Ti4Rh4As3P (Pm) / r2SCAN / density of states N(E) averaged over approximately EF ± 0.4 eV: 0.384 states/eV per atom
FePtPd2 (P3m1), spins tetrahedral / optB86b-vdW / magnetic moment per atom: 0.00 Bohr magnetons per atom
NbVO4 (P21/m), [001]–[100] shear strain: +4.5% / PET-OMat-S (machine-learned potential) / strain energy: 1.940 meV atom⁻¹ / shearing stress (τ): 0.761 GPa
Sr2CdZnO2Se2 (P3m1) / HSE06 / θD^el: 273.1 K
Rh5Hf (Cmmm), at a pressure of 8 GPa / r2SCAN / lattice parameter a: 3.828 Å / lattice parameter b: 11.62 Å / lattice parameter c: 3.831 Å / ρ: 13.50 g/cc / average nearest-neighbor distance ⟨dNN⟩: 2.681 Å / min. Hf–1NN distance: 2.708 Å
TlInSn2Bi2 (Pc) / PBEsol / ρ: 9.519 g/cc / average nearest-neighbor distance ⟨dNN⟩: 3.325 Å
In2Ni5 (Cccm), -3% (001) biaxial strain / r2SCAN / volume per atom: 12.9 Å³/atom
TaAs2 (C2/m), uniaxially strained by +3% along [010], zero transverse strain / PET-OMAD-S (machine-learned potential) / strain energy: 9.080 meV atom⁻¹ / uniaxial normal stress (compression negative): 5.520 GPa
Pb3SeTe2 (C2/c) / r2SCAN / E_f: -0.55 eV per atom
NbZr2Sb (P4/mmm) / SOGGA / volume per atom: 20.3 Å³/atom
CaGeC2O6 (R-3) / HSE06+BSE / median of the optical transition energies: 7.222 eV
In7P2As4Sb (R3m) / N12 / volume per atom: 28.0 Å³/atom
Ba3NbFe2S9 (P-3m1) / mBEEF / density of states N(E) averaged over approximately EF ± 0.4 eV: 0.450 states/eV per atom / spin polarisation near the Fermi level: -29.13 % / maximum atom-resolved spin moment: 3.501 μB
Ga4Ru5Mn (P4/mmm) / r2SCAN / magnetic moment per atom: 0.18 Bohr magnetons per atom
C4H8N10O8 (P-1), at a pressure of 1 GPa / r²SCAN+D4 / volume per atom: 9.1 Å³/atom; vs expt.: C4H8N10O8 (P-1) at ambient pressure: volume = 9.79 Å³/atom (296 K, diffraction)
Ga2Y (Cmcm) / PBEsol / E_f: -0.47 eV per atom; vs expt.: Ga2Y (P6/mmm): formation enthalpy = -204.3 kJ/mol, or -0.7058 eV/atom (powder, high-temperature direct synthesis calorimetry)
VCo6Si4 (P-6m2), using the Co6ZrSi4 cell parameters / PBEsol / density of states N(E) averaged over approximately EF ± 0.4 eV: 1.005 states/eV per atom / spin polarisation near the Fermi level: 23.29 % / maximum atom-resolved spin moment: 1.040 μB
Al2PAs (R-3m) / r2SCAN / volume per atom: 22.4 Å³/atom
2H-TaS2 (P63/mmc), -1.2% uniaxial strain along [1-100] / HSEsol+SOC / calculated VBM–CBM gap: 0.00 eV
Ni4Cu3 (I4/mmm) / r2SCAN / density of states N(E) averaged over approximately EF ± 0.2 eV: 0.800 states/eV per atom / spin polarisation near the Fermi level: -58.98 % / maximum atom-resolved spin moment: 0.601 μB
TaFe6Ga (P4/mmm), -1.5% uniaxial strain along [001] / r2SCAN / magnetic moment per atom: 1.53 Bohr magnetons per atom
NbLu2NaO6 (R3), R3 chemical order, 100% hetero-pairs / B3PW91 / calculated VBM–CBM gap: 5.81 eV
MoSeTe (Pm) / rev-vdW-DF2 / E_f: -0.36 eV per atom
BiMgKI6 (P312), at a pressure of 3 GPa / BLYP / conduction-band effective mass: 0.73 m_e